First-principles data

Ir1 Mn2 [I4/mmm] was studied in DFT (r2SCAN), where its volume equals 14.1 Å³ per atom.
Within r²SCAN+D4, Bi2 Ge1 Se4 [R-3m] is found to have a volume of 27.4 Å³ per atom.
Within DFT (r2SCAN), scandium borate [C2/c] is found to have a volume of 9.5 Å³ per atom. When ScBO3 (R-3c) is measured, the volume is 9.93 Å³/atom (diffraction).
Au1 Br5 Cs2 [I4mm] was studied in r²SCAN+rVV10, where its volume equals 37.1 Å³ per atom.
Within r²SCAN+rVV10, fcc zinc is found to have a volume of 14.1 Å³ per atom. Measurements on Zn (P63/mmc) find a volume of 15.21 Å³/atom (diffraction).
BiSb24As7S48 [Cm] was studied in DFT (r2SCAN), where its volume equals 25.5 Å³ per atom.
Within DFT-PBEsol, CsCl-type ScZn is found to have a volume of 18.0 Å³ per atom. When it is measured, the volume is 18.80 Å³/atom (diffraction).
Au2 Ga1 Mg1 [P6₃/mmc] was studied in DFT (r2SCAN), where its volume equals 18.1 Å³ per atom. Experimentally, Au2 Ga1 Mg1 (P63/mmc) has a volume of 17.91 Å³/atom (297 K, diffraction).
Within DFT (r2SCAN), Zr2Pt [I4/mcm] is found to have a volume of 20.3 Å³ per atom.
Within DFT (r2SCAN), Si16 Ta1 Y15 [Cmm2] is found to have a volume of 21.2 Å³ per atom.
GdMnGe [P4/nmm] was studied in DFT (r2SCAN), where its volume equals 20.5 Å³ per atom. Experiment gives GdMnGe (Pnma) a volume of 20.21 Å³/atom (diffraction).
Within r²SCAN+rVV10, Al1 N1 Y3 [Pm-3m] is found to have a volume of 21.5 Å³ per atom.
Ge1 Hg2 Se4 [I-4] was studied in r²SCANh, where its volume equals 27.1 Å³ per atom. Experimentally, it has a volume of 25.87 Å³/atom (150 K, diffraction).
Zr3C [R-3m] was studied in DFT (r2SCAN), where its volume equals 18.9 Å³ per atom.
Within DFT (r2SCAN), N2 Ti1 Zr1 [R-3m] is found to have a volume of 10.8 Å³ per atom.
Within DFT (r2SCAN), Ga2 Pd1 Zr1 [Cmcm] is found to have a volume of 16.7 Å³ per atom.
Within DFT (r2SCAN), Ge1 Li1 Te2 [P-1] is found to have a volume of 29.4 Å³ per atom.
CsSnI3 [Pnma] was studied in DFT (r2SCAN), where its volume equals 45.5 Å³ per atom. Experimentally, it has a volume of 43.59 Å³/atom (300 K, diffraction).
YAg3Te3 [R-3] was studied in r²SCAN+rVV10, where its volume equals 27.1 Å³ per atom.
Within DFT (r2SCAN), TmMnGe [Pnma] is found to have a volume of 19.2 Å³ per atom. In the lab, it shows a volume of 18.95 Å³/atom (diffraction).
Mn1 O8 W2 Y1 [P2/c] was studied in r²SCANh, where its volume equals 11.9 Å³ per atom.
Within DFT (r2SCAN), NaCaLuF6 [Imm2] is found to have a volume of 12.9 Å³ per atom.
Within DFT-PBEsol, V3GeN [Cmcm] is found to have a volume of 11.5 Å³ per atom.
Within DFT (r2SCAN), Cr8 Rh1 [I4/mmm] is found to have a volume of 13.2 Å³ per atom.